Calculated properties

NiPtCoFe3 (space group No. 99), biaxial ε_∥ = +0.5%, (001) plane by DFT (PBEsol) => V/N 11.8 Å^3/atom
bcc elemental iron (space group No. 229) by AM05 => V/N 10.8 Å^3/atom; vs experiment: volume 11.84 Å³/atom (diffraction)
SnAuLu (space group No. 216), at p = 3 GPa by DFT (PBE) => V/N 23.8 Å^3/atom; vs experiment: SnAuLu (F-43m) at ambient pressure: volume 23.58 Å³/atom (diffraction)
wurtzite gallium(III) nitride (space group No. 186), at p = 10 GPa by DFT (PBEsol) => V/N 10.8 Å^3/atom; vs experiment: GaN (P63mc) at ambient pressure: volume 11.52 Å³/atom (diffraction)
Co6FeMn (space group No. 123) by MEAM (force field) => V/N 11.2 Å^3/atom
FePtNi (space group P3m1), +1% biaxial strain in the (0001) plane by EAM (force field) => V/N 12.3 Å^3/atom
Zn5MgO6 (space group No. 157), biaxial ε_∥ = +1%, (10-10) plane by DFT (PBEsol) => V/N 12.0 Å^3/atom
AlGaB2Sb4 (space group No. 25) by rev-vdW-DF2 => V/N 23.8 Å^3/atom
VTaSe5 (space group No. 6), biaxial ε_∥ = +2%, (001) plane by PET-OMat-S+D3(BJ) (machine-learned potential) => V/N 28.3 Å^3/atom
HgCdS2 (space group No. 156) by Stillinger-Weber (force field) => V/N 25.0 Å^3/atom
silver(I) metaphosphate (AgPO3) (space group No. 167) by SevenNet-l3i5 (machine-learned potential) => V/N 9.4 Å^3/atom; vs experiment: AgPO3 (P21/c): volume 13.11 Å³/atom (diffraction)
LiNO2 (space group No. 44) by DFT (PBEsol) => V/N 10.1 Å^3/atom
Ti7HfN8 (space group No. 10), biaxial ε_∥ = -1.5%, (100) plane by PET-OMAD-S (machine-learned potential) => V/N 9.4 Å^3/atom
Au2Li (space group No. 164), biaxial ε_∥ = +3.6%, (0001) plane by SevenNet-l3i5 (machine-learned potential) => V/N 17.5 Å^3/atom
RbCaBr2I (space group Pmma), -2.4% uniaxial strain along [001] by PET-OMat-S+D3(BJ) (machine-learned potential) => V/N 38.6 Å^3/atom
Zn2CdMg2O5 (space group No. 8), ordered R3m structure with 40% unlike-atom pairs by DFT (PBE) => V/N 13.2 Å^3/atom
AgAuTe (space group Cmcm) by PET-OMat-S (machine-learned potential) (remark: doubtful: it relaxed to a cell whose proportions differ from the given one's by over 8%) => V/N 28.1 Å^3/atom
Nb3TiC2N2 (space group No. 187) by DFT (r2SCAN) => V/N 10.7 Å^3/atom
GeWO5 (space group No. 107) by MACE-MPA-0 (machine-learned potential) => V/N 16.7 Å^3/atom
PdMn (space group No. 12) by DFT (PBE) (remark: not the ground state) => V/N 15.3 Å^3/atom; vs experiment: PdMn (P4/mmm): volume 14.84 Å³/atom (diffraction)
Zn2SeS (space group No. 156), +2% uniaxial strain parallel to [11-20] by DFT (PBEsol) => V/N 20.9 Å^3/atom
Ga4PAs2Sb (space group No. 6), biaxial ε_∥ = -1.5%, (100) plane by PET-OMat-S (machine-learned potential) => V/N 24.0 Å^3/atom
InNi2YLu (space group No. 38), biaxial ε_∥ = +2%, (100) plane by MACE-MPA-0 (machine-learned potential) => V/N 20.5 Å^3/atom
B1 niobium(IV) carbide by DFT (PBE) => V/N 11.2 Å^3/atom; vs experiment: volume 11.16 Å³/atom (diffraction)